Simulation summary

When a (010) slab of In2AlPAs2 in Cm (6.3 Å film) is calculated with RPBE+D3, the electron affinity is 4.45 eV.

When a (110) slab of zinc blende tin carbide in F-43m (3.6 Å film, hydrogen-capped) is calculated with GGA-PBE, the electron affinity is 2.13 eV.

We ran HSE06@PBE on a (110) slab of zinc blende ZnS (15.1 Å film) and found that its electron affinity is 3.32 eV. In the lab, it shows an electron affinity of 3.8 eV ((110) face, photoemission ionisation energy minus band gap).

When a (100) slab of magnesium metasilicate (MgSiO3) in C2/m (20.7 Å film) is calculated with r²SCAN+D3(BJ), the electron affinity is 2.83 eV.

We ran r²SCAN on a (100) slab of zirconium dioxide (ZrO2) in C2/m (19.0 Å film) and found that its electron affinity is 2.48 eV. In the lab, ZrO2 (phase not stated) shows an electron affinity of 2.07 eV.

When a 2D sheet of α-magnesium chloride in R-3m (4 layers) is calculated with PBE+D3(BJ), the electron affinity is 2.36 eV.

When the (010) surface of GeSiO4 in Pc (10.2 Å film) is calculated with GGA-PBEsol, the electron affinity is 4.41 eV.

We ran PW91+SOC on a (0001) slab of tellurium (Te) in P3121 (6.0 Å film) and found that its electron affinity is 5.56 eV. Experiment gives Te (P3121) an electron affinity of 4.6 eV.

We ran HSE06@PBE on a (100) slab of o-hafnia in Pca21 (13.2 Å film) and found that its electron affinity is 2.34 eV. In the lab, HfO2 (phase not stated) shows an electron affinity of 2.7 eV.

When a (10-10) slab of w-boron nitride in P63mc (8.8 Å film) is calculated with vdW-DF2, the electron affinity is 2.70 eV. When BN (cubic, F-43m) is measured, the electron affinity is -0.3 eV.

We ran DFT-LDA on a 2D sheet of ZrSn3S8 in C2/m (2 layers) and found that its electron affinity is 6.15 eV.

We ran SCAN on a (001) slab of rock salt tin monoselenide (6.0 Å film) and found that its electron affinity is 3.30 eV. In experiments on SnSe (orthorhombic (GeS-type, Pnma)), the electron affinity is 4.03 eV ((100) face, photoemission plus optical absorption).